Simulation summary

NiAs-type BeTe, P = 5 GPa by HSE06 → volume 17.9 Å³/atom
CuHg2ScSe4 (Cm) by r2SCAN → density 6.414 g/cm³, mean distance to the nearest neighbour 2.511 Å, lattice constant a 15.41 Å, lattice constant b 4.277 Å, lattice constant c 7.225 Å, β of the conventional cell 116.1 °
Mn5Co (Amm2) by HSE06 → volume 10.0 Å³/atom
AgPbTeF (P4/nmm) by SevenNet-l3i5 (machine-learned potential) → energy of formation -1.01 eV/atom
SrLiSeF (P4/nmm) by DD-PBE0 → theoretical band gap 4.78 eV
Bi2ScSbTe6 (Pm) by TASK (remark: doubtful) → mean electron mass 0.38 m_e
CeAuOS (Cmme) by r2SCAN → net moment 0.25 μB/atom
CaGe2Te3 (Immm) by r2SCAN (remark: doubtful) → mean electron mass 0.12 m_e
Nb2MnSe4 (C2/m), spins ferromagnetic by r2SCAN → density of states within about 0.4 eV of the Fermi level 0.361 states/eV per atom, spin polarisation near the Fermi level 28.93 %, largest spin moment on one atom 4.140 μB
NbIr (P2/m) by MACE-MPA-0 (machine-learned potential) → volume 16.2 Å³/atom; vs measured: NbIr (P4/mmm): volume 15.68 Å³/atom (diffraction)
In2MoO6 (I-42m) by r2SCAN → volume 12.9 Å³/atom
Ti2Cu3 (Cmcm), +4.5% shear strain between [001] and [100] by r2SCAN → net moment 0.30 μB/atom
HfRhGe (Pnma) by vdW-DF2 → theoretical band gap 0.00 eV
NaBaSrO6At (F-43m) by PBEsol+D3(BJ) → theoretical band gap 0.89 eV
ordered Ta0.5Nb0.5N (Pmm2), Pmm2 ordered phase, 33% dissimilar pairs by r2SCAN → density of states within about 0.4 eV of the Fermi level 0.121 states/eV per atom, energy relative to the Pmm2 order with 25% unlike pairs -0.870 meV/atom
Mg2SiS4 (P-3m1) by PBEsol → mean electron mass 0.32 m_e
cubic perovskite LaMnO3 by PBEsol → net moment 0.70 μB/atom
CdSbSe2I (C2/m) by PBEsol (remark: doubtful) → hole mass (harmonic mean over directions) 0.842 m_e
hexagonal LiO (P63/mmc) by GLLB-SC → theoretical smallest direct gap 4.412 eV; vs measured: optical gap 3.0 eV (powder, 295 K, UV/Vis diffuse reflectance)
PNO2F6 (C2/m), (001) biaxial strain, ε = +1% by MACE-MPA-0+D3(BJ) (machine-learned potential) → energy relative to the unstrained cell 0.134 meV/atom, mean in-plane stress, positive in tension 0.157 GPa
C (C2/m) by SCC-DFTB (tight binding) → mean electron mass 0.85 m_e; vs measured: C (diamond, Fd-3m): electron mass 0.386 m_e (single crystal, conductivity, time-resolved cyclotron resonance)
In2Al4As3Sb3 (P3m1) by PBEsol → shear modulus (Hill average) 28.10 GPa, Young's modulus (Hill average) 72.27 GPa, elastic constant C11 97.75 GPa, elastic constant C12 38.45 GPa, elastic constant C13 31.63 GPa, elastic constant C33 107.1 GPa
InGa2AlAs4 (P-42m) by HSE06 (remark: doubtful: the result may have an error that comes from the set-up or the analysis) → shear modulus (Hill average) 41.54 GPa, Young's modulus (Hill average) 105.4 GPa, elastic constant C11 113.0 GPa, elastic constant C12 56.19 GPa, elastic constant C13 57.07 GPa, elastic constant C33 116.5 GPa
Ca2BiNbO6 (C2/m) by PBEsol → volume 13.8 Å³/atom
MgY2Te4 (R-3m), in the MgBi2Te4 lattice by PET-MAD-S 1.6+D3(BJ) (machine-learned potential) → bulk modulus 28 GPa
RbKZnS (F-43m) by HSE06 → bulk modulus 18 GPa
Na2VS2F (C2/m), +1.12% shear strain between [010] and [100] by HSE06 (remark: doubtful: the result may have an error that comes from the set-up or the analysis) → largest spin moment on one atom 1.819 μB
CeIrSn3 (I4mm), in the CeIrGe3 lattice by r2SCAN → density of states within about 0.2 eV of the Fermi level 1.311 states/eV per atom, spin polarisation near the Fermi level 70.97 %, largest spin moment on one atom 0.618 μB
Heusler TaCo2Al, (110) biaxial strain, ε = -1% by r2SCAN → net moment 0.50 μB/atom; vs measured: unstrained TaCo2Al (Fm-3m): saturation moment per atom 0.375 μB
Mg4Pt2GaGe (P-6m2) by PBEsol → reflectance at 589 nm 56.15 %, refractive index at 589 nm 2.808, extinction coefficient at 589 nm 3.334, extinction coefficient at 193 nm 1.977
LiZrRhSn (F-43m) by r2SCAN → lowest optical phonon at the zone centre (negative if imaginary) 167.7 cm⁻¹
C6H8Br4Hg2N2 (P-1) by PET-MAD-S 1.6+D3(BJ) (machine-learned potential) → bulk modulus 12 GPa